Simulation summary

Calculations on yttrium(III) phosphide (P63/mmc, No. 194) with PET-MAD-S 1.6 (machine-learned potential) yield a Hill-averaged shear modulus G_H of 22.47 GPa, a Hill Young's modulus E_H of 60.52 GPa, an E − E_rocksalt of 245.3 meV atom⁻¹ and a ν (Hill average) of 0.347.
With revTPSS, we obtain for HfBaGeCl (R3m, No. 160) a calculated VBM–CBM gap of 0.00 eV.
With CHGNet 0.3.0+D3(BJ) (machine-learned potential), we obtain for cerium zirconium oxide (Ce2ZrO6) (P-3m1, No. 164) ((0001) in-plane biaxial strain of +0.8%) an atomic volume of 12.7 A^3/atom.
Calculations on ordered Hf0.25Zr0.75O2 (P-4m2, No. 115) ((100) plane strained biaxially by +2.25%, remaining dimensions unchanged) with PBE0@PBE yield a calculated VBM–CBM gap of 6.79 eV.
Calculations on Ge3As4 (P63, No. 173) with DFT (PBE) (remark: doubtful: it includes the strain energy of another functional's geometry) yield an enthalpy of formation of 0.17 eV/atom.
Calculations on silicon(IV) oxide (P6222, No. 180) with DFT (PBE) yield an atomic volume of 13.9 A^3/atom. In experiments on it, the volume is 13.23 Å³/atom (diffraction).
With DFT (PBEsol), we obtain for niobium monoarsenide (I41md, No. 109) an atomic volume of 17.2 A^3/atom. In experiments on NbAs (I41md), the volume is 17.39 Å³/atom (diffraction).
With DFT (r2SCAN), we obtain for ordered Sn0.625Ge0.375 (Cm, No. 8) (ordered, space group Cm, 50% unlike pairs) a crystal density of 5.543 g/cc, a mean NN distance of 2.635 Å, a unit-cell parameter a of 16.30 Å, a b-axis lattice constant of 4.403 Å, a cell length c of 7.630 Å and a conventional-cell β of 117.4 deg.
With DFT (r2SCAN), we obtain for 6H-zinc(II) sulfide (starting from the P63mc structure) an atomic volume of 19.6 A^3/atom. In experiments on ZnS (10-layer polytype, P63mc), the volume is 19.76 Å³/atom (diffraction).
With DFT (PBEsol), we obtain for intermetallic NiRu (Pmm2, No. 25) (using the NiFe cell parameters) a calculated VBM–CBM gap of 0.00 eV.
With DFT (PBEsol), we obtain for cubic Laves phase PbAu2 an incompressibility of 106 GPa.
Calculations on lutetium orthoaluminate (P63/mmc, No. 194) with DFT (PBE) yield an atomic volume of 11.7 A^3/atom.
With BLYP, we obtain for ordered Hf0.5Zr0.5N (P4/mmm, No. 123) (-0.5% [110] uniaxial strain) a calculated VBM–CBM gap of 0.00 eV.
With HSEsol, we obtain for sodium iodide (Fm-3m, No. 225) (-4.5% [111] uniaxial strain) a calculated lowest direct bandgap of 4.477 eV. When unstrained NaI (Fm-3m) is measured, the band gap is 5.9 eV (at an uncertain temperature).
Calculations on Cs3PtO2 (P42/mnm) with MACE-MPA-0 (machine-learned potential) yield an atomic volume of 29.2 A^3/atom.
Calculations on rhombohedral BiFeO3 (R3c) (-3% uniaxial strain along [1-100], other dimensions held) with DFT (PBEsol) yield a calculated lowest direct bandgap of 0.744 eV.